Simulation summary

formula; space group; case; theory; remark; result; observed
t-HfO2; -; +1% uniaxial deformation along [001]; PBE; without LO-TO splitting; ω_max(Γ) 660 1/cm; unstrained HfO2 (P21/c): highest zone-centre phonon 773 cm⁻¹ (Raman scattering)
CdZn3Se3Te; Pmm2; -; PBE; -; calculated Eg^dir 0.701 eV; -